alpha-ZrSi (Pnma), (110) surface, 8.3 Å film by HSE -> computed bandgap 0.00 eV; vs observed: bulk ZrSi (B27, Pnma): band gap = 0 eV (metallic, no gap)
Sr2AlBiO6 (I4/m), (100) surface, 8.3 Å film by r²SCAN+rVV10 -> computed bandgap 0.38 eV
Ir₂ZnAl, (110)-oriented film, about 13 Å thick, with Sc for the outermost Ir by GGA-PBEsol -> computed bandgap 0.00 eV
CoPdNi2 (R3m) by WC -> computed bandgap 0.00 eV
Ba2SrSeO6 (Fm-3m), (110) surface, 8.8 Å film by GGA-PBEsol -> computed bandgap 1.75 eV
VIr5 (Cmmm), (100) surface, 7.6 Å film by HSE12+SOC -> computed bandgap 0.00 eV
InGa₅Al₄P₆Sb₄ (No. 5) by HSE -> computed bandgap 1.42 eV
Sc₄InAl (No. 187) by HSE -> computed bandgap 0.00 eV
HfZrCoNi (No. 38), (110) surface, 6.3 Å film by r²SCAN -> computed bandgap 0.00 eV
Pb₄CdS₅ (No. 71) by HISS -> computed bandgap 1.22 eV
ScZrFeSiGe (No. 8) by HSE -> computed bandgap 0.00 eV
ZnTe (zinc telluride) (No. 59), (010) surface, 13.2 Å film by HSEsol -> computed bandgap 2.27 eV; vs observed: bulk ZnTe (F-43m): band gap = 2.39 eV (2 K)
Sc₃NiZn₂ (No. 123), (101) surface, 12.3 Å film by SG4 -> computed bandgap 0.00 eV
Zr₂Ag₃ (No. 129) by HSE -> computed bandgap 0.00 eV
Ge5Si3C2 (Imm2) by OFR2 -> computed bandgap 0.00 eV
V₄Pd (No. 69), (010) surface, 4.2 Å film by PBEsol+DMFT -> computed bandgap 0.00 eV